Simulation summary

Q: What does HISS give for TaPd2In (P4/mmm, #123)?
A: The minimum optical phonon frequency ω_min at the Γ point (imaginary modes negative) is 102.6 cm^-1.

Task: estimate the Stillinger-Weber (force field) result for Zn3HgS2Se2 (R3m, #160).
Answer: V/N 23 Å³ per atom

Task: estimate the r2SCAN result for Hg3MgS2Se2 (Cmm2, #35).
Answer: V/N 27 Å³ per atom

Task: estimate the rSCAN result for Cu2Ga2Al (P-3m1, #164).
Answer: calculated E_gap 0.0 eV

Task: estimate the HSE06 result for Ti6Ga2C (Fm-3m, #225).
Answer: average DOS within approximately ±0.2 eV of the Fermi level 0.641 states/eV per atom, spin polarisation of the electronic states near the Fermi level -11.60 % and largest single-site spin moment (m_max) 0.291 μ_B

As measured, Sb2S2Se (alloy, Pnma) has a band gap of 1.42 eV (film, optical transmission).
Task: estimate the rVV10 result for Sb2S2Se (R-3m, #166) (-0.75% biaxial strain in the (0001) plane).
Answer: calculated lowest direct bandgap 0.320 eV

Q: What does PBEsol+DMFT give for LiTcF6 (Fm-3m, #225)?
A: The max. long-lived d moment (PM state) is 1.795 μ_B and the maximum equal-time d-shell moment is 2.136 μ_B.

Q: What does OFR2 give for ScTi2Si2 (P4/mbm, #127)?
A: The V/N is 16 Å³ per atom.